crystal & space group & measured & method & atomic volume [Å³/atom] \\
\hline
Ga5Zn3Ba4 & P-6m2, no. 187 & - & r2SCAN meta-GGA & 28.7 \\
Sc3SiB5 & Amm2, no. 38 & - & r²SCAN+rVV10 & 11.0 \\
SnRh & Pnma, no. 62 & SnRh (P213): volume 16.92 Å³/atom (diffraction) & r2SCAN meta-GGA & 18.8 \\
ZnSi3ON4 & C2/m & - & r2SCAN meta-GGA & 11.2 \\